Within PBE+rVV10L, the (010) surface of α-SnS in Pnma (8.0 Å film) is found to have an electron affinity of 4.05 eV. In the lab, SnS (Pnma) shows an electron affinity of 3.65 eV (single crystal, 300 K, XPS and IPES).

The (010) face of γ-Y2Si2O7 in P2_1/c (16.2 Å film) was studied in DFT (PBEsol), where its electron affinity equals 2.33 eV.

The (11-20) face of GaAlNAs in P3m1 (5.4 Å film) was studied in DFT (PBEsol), where its electron affinity equals 4.62 eV.

The (100) face of Sc5GaN6 in C2/m (6.8 Å film) was studied in vdW-DF2, where its electron affinity equals 2.80 eV.

The (010) surface of Ta2AsP in Imm2 (3.4 Å film) was studied in DFT (PBE), where its electron affinity equals 4.74 eV.

Within WC, a sheet of Bi3SbSeTe5 (remark: doubtful) is found to have an electron affinity of 4.72 eV.

Within HSEsol, the (010) surface of TaVO5 in P21/m (7.5 Å film) is found to have an electron affinity of 4.62 eV.

A two-dimensional crystal of α-SnSe (4 layers) was studied in r2SCAN+rVV10, where its electron affinity equals 3.65 eV. As measured, SnSe (orthorhombic (GeS-type, Pnma)) has an electron affinity of 4.03 eV ((100) face, photoemission plus optical absorption).

The (100) surface of OsSbSe in P21/c (11.7 Å film) was studied in DFT (PBEsol), where its electron affinity equals 4.60 eV.

Within DFT (PBEsol), the (11-20) face of ZnSnCTe in R3m (3.8 Å film) is found to have an electron affinity of 3.77 eV.

The (110) face of InGa2P3 in Cmc2_1 (3.9 Å film) was studied in DFT (PBEsol), where its electron affinity equals 3.59 eV.

Within DFT (r2SCAN), a two-dimensional crystal of GeCrTe3 is found to have an electron affinity of 4.47 eV.

The (11-20) face of HgCd2S2Se in P3m1 (8.5 Å film) was studied in DFT (PBE), where its electron affinity equals 4.56 eV.

The (100) face of Pb2SnSeTe2 in Imm2 (8.9 Å film) was studied in hybrid DFT (HSE06), where its electron affinity equals 3.66 eV.

The (100) surface of Ga2PSb in Pmn21 (8.3 Å film) was studied in hybrid DFT (HSE06), where its electron affinity equals 3.60 eV.

The (11-20) surface of wurtzite CdS in P63mc (6.2 Å film) was studied in DFT (PBE), where its electron affinity equals 4.00 eV. Measurements on CdS (P63mc) find an electron affinity of 4.5 eV (approximate value).